First-principles data

When silver gallate (AgGaO2) (Pna21, #33) is calculated with r²SCAN, the bulk elastic modulus is 113 GPa. Experiment gives AgGaO2 (delafossite, R-3m) a bulk modulus of 172 GPa (powder, high-pressure X-ray diffraction).
We ran r2SCAN+U on alpha-manganese(IV) oxide and found that its largest local moment is 2.59 Bohr magnetons, its spontaneous magnetization is 0.00 T and its magnetic energy difference ΔE = E_other − EFM (lowest-energy other order) is -21 meV per magnetic atom. As measured, MnO2 (P42/mnm) has an ordered moment of 2.34 μB (for Mn).